Computed values

HSE12 predicts that Ti2HfS4Se2 in Cm, #8 has a calculated lowest direct bandgap of 1.183 eV.
HSE06 hybrid DFT predicts that RbZn4As3 in P4/mmm, #123 has a calculated lowest direct bandgap of 0.689 eV. In experiments on RbZn4As3 (P4/mmm), the band gap is 0.58 eV (polycrystal, Arrhenius fit of intrinsic resistivity above 595 K).
HSE06@PBE gives Sr2SbTaO6 in R-3 (at 6 GPa) a calculated lowest direct bandgap of 2.429 eV.
TPSSh gives C22H17N in C2 (at 3 GPa) a calculated lowest direct bandgap of 3.445 eV.
r2SCAN meta-GGA gives Mg2SnSiN4 in I-4, #82 (-4.5% biaxial strain in the (001) plane) a calculated lowest direct bandgap of 3.004 eV.
TPSSh gives Pb2Hg2STe3 in P3m1, #156 (remark: doubtful) a calculated lowest direct bandgap of 0.606 eV.
rev-vdW-DF2 gives C13H6Cl2N3O2 in P21/c (-4.5% biaxial strain in the (001) plane) a calculated lowest direct bandgap of 0.872 eV.
HISS gives BiCsSe2 in R-3m, #166 (on the lattice of SmCsSe2) a calculated lowest direct bandgap of 2.272 eV.
HSE06 hybrid DFT predicts that Sc2Ti2O7 in Fd-3m, #227 has a calculated lowest direct bandgap of 3.986 eV.
HSE06 hybrid DFT gives La5PAs4 in Immm, #71 (remark: doubtful: the gap is so narrow that the bands may be crossed or inverted) a calculated lowest direct bandgap of 0.463 eV.
GGA-PBEsol gives C4H12Cl6O4Ta2 in P-1, #2 a calculated lowest direct bandgap of 3.369 eV.
r2SCANh gives Hf2SnS2Se4 in P3m1, #156 (at 3 GPa) a calculated lowest direct bandgap of 2.094 eV.
HSE06 hybrid DFT predicts that CaCdPH in P63mc has a calculated lowest direct bandgap of 2.421 eV.
LDA+U gives ScTiTaO6 in P-31c a calculated lowest direct bandgap of 3.285 eV.
PBEsol+D3(BJ) gives Cs2ZnSi in Cmcm, #63 (-2% biaxial strain in the (001) plane) a calculated lowest direct bandgap of 0.566 eV.
r2SCAN meta-GGA gives Ag2CdMg3Ga2S8 in P1, #1 (at 8 GPa) a calculated lowest direct bandgap of 2.829 eV.
GW (G0W0@r2SCAN) predicts that Sr2PbH8 in C2/m has a calculated lowest direct bandgap of 3.083 eV.
HSE06 hybrid DFT predicts that In5AlP4As2 in P3m1 (+3% biaxial strain in the (11-20) plane, other dimensions held) has a calculated lowest direct bandgap of 0.545 eV, a strain energy of 22.12 meV/atom and an average in-plane normal stress (+ tensile, − compressive) of 4.314 GPa.
HSE06+D3 predicts that CTe2 in Pbcn, #60 (at 1.5 GPa) has a calculated lowest direct bandgap of 1.035 eV.
HSE06 hybrid DFT predicts that Cd4ZnSe5 in I-4, #82 has a calculated lowest direct bandgap of 1.618 eV and a direction-averaged hole mass m_h (harmonic mean) of 0.266 m₀.
GW (G0W0@PBEsol) gives chalcopyrite AgAlS2 in I-42d, #122 (+1.5% shear strain between [110] and [001]) a calculated lowest direct bandgap of 3.020 eV. In experiments on unstrained AgAlS2 (chalcopyrite, I-42d), the band gap is 3.13 eV.
r2SCAN meta-GGA gives Cs2HI in P4/mbm, #127 (+1% biaxial strain in the (001) plane) a calculated lowest direct bandgap of 3.400 eV.
HSE06 hybrid DFT predicts that Zn3WN4 in I-42m, #121 has a calculated lowest direct bandgap of 3.493 eV.
HSE06@PBE predicts that AgGaS2 in I-42d, #122 (on the lattice of AgGaSe2) has a calculated lowest direct bandgap of 1.805 eV. In experiments on unstrained AgGaS2 (chalcopyrite, I-42d), the band gap is 2.75 eV.
HSE06 hybrid DFT gives BaAu2SnSeO3 in P1, #1 a calculated lowest direct bandgap of 1.895 eV.
HSE06+D3 predicts that Sb2Sc2Se3Te3 in R3m, #160 (-0.5% biaxial strain in the (0001) plane) has a calculated lowest direct bandgap of 0.981 eV, a strain energy of 0.486 meV/atom and an average in-plane normal stress (+ tensile, − compressive) of -0.519 GPa.
HSE06 hybrid DFT gives CaInNO in Pca21 (on the lattice of CaGaNO) a calculated lowest direct bandgap of 2.624 eV.
HSE06 hybrid DFT predicts that Sn4Ge4SeSTe6 in P-1, #2 (+1.2% biaxial strain in the (001) plane) has a calculated lowest direct bandgap of 0.444 eV.
GGA-PBEsol gives RbBrF6 in R-3m a calculated lowest direct bandgap of 3.901 eV.
evGW0@r2SCAN gives I2Br in C2, #5 (+1% uniaxial strain along [100], other dimensions held) (remark: doubtful: the step to a band edge, which was taken from another method's bands, may not hold here) a calculated lowest direct bandgap of 3.084 eV.
r2SCAN50 gives Pb2HgSSe2 in Cmc2_1, #36 a calculated lowest direct bandgap of 3.660 eV.
r2SCAN meta-GGA predicts that Cd5ZnSSe5 in P3m1 (-3% biaxial strain in the (0001) plane) has a calculated lowest direct bandgap of 0.921 eV.